DFT results

When Mo3W2 (No. 12) (+2% uniaxial strain along [001]) is calculated with optB86b-vdW, the density of states within about 0.2 eV of the Fermi energy is 0.577 states/eV per atom.
Measurements on NTi (Fm-3m) find a shear modulus of 173 GPa (Brillouin scattering), a Young's modulus of 450 GPa (298 K), a C11 of 631 GPa (cubic), a C12 of 165 GPa (cubic), a C44 of 163 GPa (cubic) and a Poisson's ratio of 0.222 (ceramic, hot isostatically pressed at 180 MPa, about 99.3% dense, vibrating discs). We ran CHGNet 0.3.0 (machine-learned potential) on NTi and found that its G_H is 73.66 GPa, its Young's modulus (Voigt–Reuss–Hill average) is 201.4 GPa, its elastic modulus C11 is 389.9 GPa, its elastic modulus C12 is 182.8 GPa, its elastic modulus C44 is 58.50 GPa and its ν_H is 0.367.
When SSe3SnZr (No. 156) (+2% biaxial strain in the (0001) plane) is calculated with DFT-r2SCAN, the calculated band gap is 0.66 eV.
We ran AM05 on C2N2Nb3Ta (No. 12) (+3% biaxial strain in the (100) plane) and found that its V/N is 11.2 Å³ per atom.
When AlGaLuO6Sc (No. 8) is calculated with MACE-MPA-0 (machine-learned potential) (remark: without LO-TO splitting), the highest Γ-point phonon frequency is 724 cm-1.
When Al5AsP4 (No. 160) is calculated with DFT-PBEsol, the electron band mass is 0.32 m₀.
We ran SevenNet-0 (machine-learned potential) on Cu3GaIn2Se6 (No. 115) (+1% biaxial strain in the (001) plane) and found that its total energy per atom referenced to zero strain is 0.816 meV/atom and its average in-plane stress (σ_xx + σ_yy)/2 (tensile > 0) is 0.535 GPa.
When Al3AsPSb (No. 8) (+4.5% biaxial strain in the (001) plane) is calculated with GW (G0W0 from PBE), the calculated lowest direct band-gap energy E_dir is 1.689 eV.
We ran SCAN on CuZn (No. 123) and found that its density of states within about 0.2 eV of the Fermi energy is 0.240 states/eV per atom and its Fermi-surface average of v_F is 13.82 10⁵ m/s.
When a two-dimensional (2D) nanosheet of Bi2MnSe2Te2 is calculated with DFT-PBE, the magnetic moment per atom is 0.71 μB per atom.
When Bi8Te9 (No. 166) (+2.25% biaxial strain in the (0001) plane, other dimensions held) is calculated with GFN1-xTB (tight binding), the total energy per atom referenced to zero strain is 12.48 meV/atom and the average in-plane stress (σ_xx + σ_yy)/2 (tensile > 0) is 2.614 GPa.
We ran DFT-PBE on α-cristobalite O2Si (No. 92) and found that its relative energy vs. the P6222 polymorph is -11.48 meV/atom.
When ClPPd2Sb2 (No. 4) is calculated with PET-OMat-S (machine-learned potential), the heat of formation is -0.37 eV per atom.
When simple cubic Bi (at 0.5 GPa) is calculated with WC, the elastic modulus C44 is 5.91 GPa.
We ran DFT-PBEsol on Zr3HfO8 (Pmm2) (+1.5% uniaxial strain along [100]) (remark: doubtful) and found that its directional harmonic mean hole mass ⟨1/m_h*⟩⁻¹ is 1.596 m₀.
Measurements on Sb (Pm-3m) find a volume of 31.55 Å³/atom (diffraction). We ran PET-MAD-S 1.6 (machine-learned potential) on simple cubic Sb and found that its V/N is 29.3 Å³ per atom.
We ran DFT (LDA) on NbReS2Se2 (No. 8) (remark: doubtful: it includes the strain energy of another functional's geometry) and found that its heat of formation is -0.89 eV per atom.
When BaO6SrZr2 (No. 65) is calculated with DFT-PBEsol, the V/N is 14.2 Å³ per atom.
When Ca4P2O (I4/mmm) (+0.75% biaxial strain in the (110) plane) is calculated with DFT (LDA) (remark: without LO-TO splitting), the highest Γ-point phonon frequency is 482 cm-1.
We ran rev-vdW-DF2 on GeO8Pb7 (No. 8) (+2% biaxial strain in the (001) plane) and found that its calculated lowest direct band-gap energy E_dir is 1.208 eV.
When SiS2 (P6222) is calculated with DFT-PBE, the directional harmonic mean hole mass ⟨1/m_h*⟩⁻¹ is 1.016 m₀.
We ran DFT-PBE on BaGaIn2NaP4 (No. 111) (-3% uniaxial strain along [001]) (remark: doubtful) and found that its density of states within about 0.2 eV of the Fermi energy is 0.050 states/eV per atom.
When In3N6Sc2Y (No. 12) (+1.5% biaxial strain in the (010) plane) is calculated with DFT-PBEsol, the distance from Y to its farthest first-shell neighbor is 2.421 angstrom and the out-of-plane strain normal to (010) is -0.781 %.
Experimentally, O2Ti (P42/mnm) has a volume of 10.40 Å³/atom (diffraction). When O2Ti (No. 154) is calculated with SevenNet-0 (machine-learned potential), the V/N is 20.1 Å³ per atom.
When As2GaIn2P (No. 8) (-2% biaxial strain in the (001) plane) is calculated with DFT-PBEsol, the distance from Ga to its farthest first-shell neighbor is 2.458 angstrom and the out-of-plane strain normal to (001) is 1.747 %.
When MnFe2Pt (Pmm2) (+3% biaxial strain in the (100) plane) is calculated with DFT-PBE, the distance from Fe to its farthest first-shell neighbor is 3.121 angstrom.
We ran DFT-PBE on HfV (Pm-3m) (remark: not the ground state) and found that its density of states within about 0.2 eV of the Fermi energy is 1.367 states/eV per atom, its Fermi-surface average of v_F is 3.019 10⁵ m/s, its degree of spin polarisation around E_F is -28.54 % and its largest single-site spin moment (m_max) is 1.678 μ_B.
We ran DFT-r2SCAN on AlN6Sc3Y2 (No. 12) and found that its V/N is 12.0 Å³ per atom.
We ran DFT-PBEsol on Ge3N8Zr3 (No. 5) (-1% biaxial strain in the (100) plane) and found that its V/N is 12.5 Å³ per atom.
When HfZr (No. 166) (at 3 GPa) is calculated with DFT-PBEsol, the calculated band gap is 0.00 eV.
When Ge3Ni4Si (No. 6) (-2% biaxial strain in the (001) plane) is calculated with DFT-r2SCAN, the V/N is 12.7 Å³ per atom.
We ran DFT-r2SCAN on Fe2NiPt (No. 10) (+3% uniaxial strain along [010]) and found that its magnetic moment per atom is 1.78 μB per atom.